{"formula": "alpha-GeS", "xc": "vdW-DF-C09", "volume per atom [Å³ per atom]": 20.4, "measured": "volume = 20.48 Å³/atom (diffraction)"}
{"formula": "GeSi2O6", "sg": "#5", "xc": "rigid-ion Morse (force field)", "volume per atom [Å³ per atom]": 13.7}